| crystal | space group | system | functional | remark | result | lab value |
|---|---|---|---|---|---|---|
| intermetallic Hf2WCu | No. 123 | - | GGA-PBEsol | - | Debye temperature ΘD from the average sound velocity 263.0 K | - |
| Li2ClBr | P-4m2 | at 1 GPa | r2SCAN+D3(BJ) | - | volume per atom 21.2 A^3/atom | - |
| Zr2PdCu3Al2 | P3m1 | - | HSE | - | volume per atom 15.9 A^3/atom | - |
| ScSbO4 | C2/m | - | r²SCAN | - | frequency of the lowest Γ-point optical mode (negative values denote imaginary frequencies) 104.4 cm⁻¹ | - |
| SnZn3SeTe3 | No. 160 | - | vdW-DF3-opt2 | - | calculated band gap 0.00 eV | - |
| Hf2CoP (hafnium cobalt phosphide) | No. 38 | - | HSE | doubtful: it includes the strain energy of another functional's geometry | enthalpy of formation -0.80 eV per atom | - |
| intermetallic PdCu | No. 187 | - | AM05 | - | density of states N(E) averaged over approximately EF ± 0.2 eV 0.483 states/eV per atom; average Fermi velocity 6.412 10⁵ m/s | - |
| intermetallic VRuCo2 | No. 123 | - | r²SCAN | - | volume per atom 11.5 A^3/atom | - |
| HfTiP (hafnium titanium phosphide) | No. 129 | - | LDA | - | calculated band gap 0.00 eV | - |
| KBrF6 | No. 166 | - | GGA-PBEsol | without LO-TO splitting | highest Γ-point phonon frequency 559 cm⁻¹ | KBrF6 (R-3): highest zone-centre phonon = 566 cm⁻¹ (powder, Raman spectroscopy at room temperature) |
| In2AlBP4 | Amm2 | - | HSE | - | calculated minimum direct band gap 0.991 eV | - |
| intermetallic Al5GaSn | No. 123 | - | GGA-PBEsol | - | enthalpy of formation 0.13 eV per atom | - |
| cubic Laves phase NbCr2 | - | +2.4% uniaxial strain along [110] | HSE | doubtful: this method may have relaxed the cell to another structure than the given one | frequency of the lowest Γ-point optical mode (negative values denote imaginary frequencies) 187.6 cm⁻¹ | - |
| intermetallic TiIrRhCu | No. 216 | - | GGA-PBEsol | - | volume per atom 13.5 A^3/atom | - |
| SrMgAl4 | Cmmm | - | HISS | - | calculated band gap 0.00 eV | - |
| Ga3P2Sb | No. 119 | - | PET-MAD-S 1.6+D3(BJ) (machine-learned potential) | - | volume per atom 22.5 A^3/atom | - |
| Ga6As5Sb | Pmm2 | - | GGA-PBEsol | - | Debye temperature ΘD from the average sound velocity 313.4 K | - |
| CsScCdBr6 (cesium scandium cadmium bromide) | No. 149 | - | r2SCAN+SOC | - | enthalpy of formation -1.82 eV per atom | - |
| MgLaNi2As2 (magnesium lanthanum nickel arsenide) | No. 164 | - | r²SCAN | - | density of states N(E) averaged over approximately EF ± 0.2 eV 0.492 states/eV per atom | - |
| HfSn3S6Se2 | No. 12 | - | AM05 | doubtful | harmonic mean of the directional hole effective masses 0.768 m₀ | - |
| intermetallic Sc2PdAg | No. 225 | - | HSE | - | density of states N(E) averaged over approximately EF ± 0.2 eV 0.577 states/eV per atom; average Fermi velocity 6.614 10⁵ m/s | - |
| half-Heusler VNiSb | - | at 2.5 GPa | r2SCAN+SOC | - | density of states N(E) averaged over approximately EF ± 0.2 eV 0.799 states/eV per atom; largest local magnetic moment (spin contribution) 1.982 μB; maximum absolute site-resolved orbital moment m_orb 0.028 μB | - |
| MnP-type WP | No. 62 | +2% uniaxial strain along [100] | r²SCAN | - | cell length a 5.852 Å; cell length b 3.254 Å; lattice parameter c 6.162 Å; density 12.16 g cm⁻³; mean nearest-neighbour (NN) spacing 2.472 Å; shortest P–neighbor distance in the first coordination shell 2.472 Å | WP (MnP-type orthorhombic, Pnma): a = 5.722, b = 3.243, c = 6.211 Å (300 K, Pnma setting, powder X-ray diffraction, on the paper's own axes); unstrained WP (MnP type, Pnma): density = 12.06 g/cm³ (direct density measurement) |
| CaH4Se2Br2 | No. 12 | - | GGA-PBEsol | without LO-TO splitting | highest Γ-point phonon frequency 2198 cm⁻¹ | - |
| ordered FeTaTe2.5Se0.5 | No. 6 | - | r2SCAN+D3(BJ) | - | mean nearest-neighbour (NN) distance of tellurium for a coordination number of 3 2.746 Å; mean nearest-neighbour (NN) distance of selenium for a coordination number of 3 2.445 Å | - |
| MoTiSiGe3 | No. 5 | - | GGA-PBEsol | - | volume per atom 14.8 A^3/atom | - |
| intermetallic InBi | No. 216 | - | GGA-PBEsol | - | Debye temperature ΘD from the average sound velocity 139.5 K | InBi (P4/nmm): Debye temperature = 120 K (single crystal, calorimetric, adiabatic heat-pulse calorimetry) |
| AlB4N5 | I-4 | +1.5% biaxial strain in the (001) plane | r²SCAN | - | strain perpendicular to the (001) plane -0.930 % | - |
| Ag2CuIn | Imm2 | - | LDA | - | density of states N(E) averaged over approximately EF ± 0.2 eV 0.293 states/eV per atom; average Fermi velocity 12.13 10⁵ m/s | - |
| LiNa2SbSeS3 | Cm | - | r2SCAN+SOC | - | enthalpy of formation -0.92 eV per atom | - |
| delta-AuSn | - | - | LDA (VWN) | - | density of states N(E) averaged over approximately EF ± 0.2 eV 0.330 states/eV per atom; average Fermi velocity 11.56 10⁵ m/s | - |
| intermetallic LaLuZrGa2 | No. 119 | - | r²SCAN | - | density of states N(E) averaged over approximately EF ± 0.2 eV 0.986 states/eV per atom | - |